DFT results

Ca4Ga5As in P-3m1; PET-MAD, harmonic, on a structure that the potential relaxed and DFT didn't; MLIP-predicted lowest ω_opt(Γ) (< 0 if imaginary): 36 cm-1; highest Γ-point phonon frequency without LO-TO splitting (machine-learning potential): 259 cm-1; MLIP-predicted frequency of the softest cell-doubling mode (negative for an unstable mode): 16 cm-1; frequency of the most unstable phonon mode with a machine-learned interatomic potential (negative, or 0 if all modes are stable): 0 cm-1; upper limit of the phonon spectrum predicted by an ML potential: 276 cm-1; ⟨ω_ph⟩ (ML potential): 147 cm-1
Al3MoO10Si2 in #6, (001)-oriented surface; r2SCAN meta-GGA; surface energy per unit area: 0.89 J m⁻²
CoGa2O6Pt in #146; r2SCAN+U; mean atomic volume: 10.2 Å3/atom
ordered Sr0.5Ca0.5AuAs in #187; r2SCAN+rVV10; shear modulus G: 36 GPa; Young modulus: 93 GPa
OZn in #132; r2SCAN meta-GGA; mean atomic volume: 13.7 Å3/atom; vs measured: OZn (P63mc): volume 11.90 Å³/atom (298 K, diffraction)
Fe2GeO5 in #46, (100)-oriented surface; r2SCAN meta-GGA (remark: may be polar); surface energy per unit area: 1.24 J m⁻²
CdCeCsSe3 in #63; r2SCAN+rVV10; net magnetization: 0.00 μ_B/atom
Al3As8Ba3Fe3Li5NaP in #59; r2SCAN meta-GGA; net magnetization: 0.00 μ_B/atom